Calculated properties

crystal  symmetry  case  theory  remark  calculated energy band gap [eV]  experimental value
defect chalcopyrite ZnIn2Se4  -  -2% biaxial strain in the (001) plane  HSE06@PBE  -  1.66  unstrained ZnIn2Se4 (thiogallate, I-4): band gap 1.74 eV (300 K, indirect, optical)
YAu2Tl  Fm-3m  at 1.5 GPa  DFT (LDA)  -  0.00  -
TiSnS2Se2  P3m1  on the lattice of ZrSnS2Se2  rev-vdW-DF2  -  0.00  -
In3Na5O4  Fmmm  -  DFT-PBE  -  0.00  -
cubic SrHfO3  Pm-3m  -  GW (G₀W₀@LDA)  -  5.86  band gap 6.1 eV (cubic perovskite)
KAlO2  Fd-3m  -  hybrid DFT (HSE06)  -  4.54  -
SnGeSi  Pm  -  HSEsol  doubtful: the step to a band edge, which was taken from another method's bands, may not hold here  0.23  -
β-BiI  C2/m  started as C2/m (form 1)  PW91  -  0.60  band gap 0.14 eV (ARPES on cleaved)
WMoP2I2  P-6m2  at 8 GPa  DFT (LDA)  -  0.00  -
RbSbF6  R-3  on the lattice of RbAsF6  DFT (LDA)  -  4.60  -
ordered Ge2.5Sn0.5N4  Pm  +0.5% biaxial strain in the (100) plane  DFT-PBEsol  -  1.24  -
ScIn3O6  R3  -  TPSS  -  2.07  -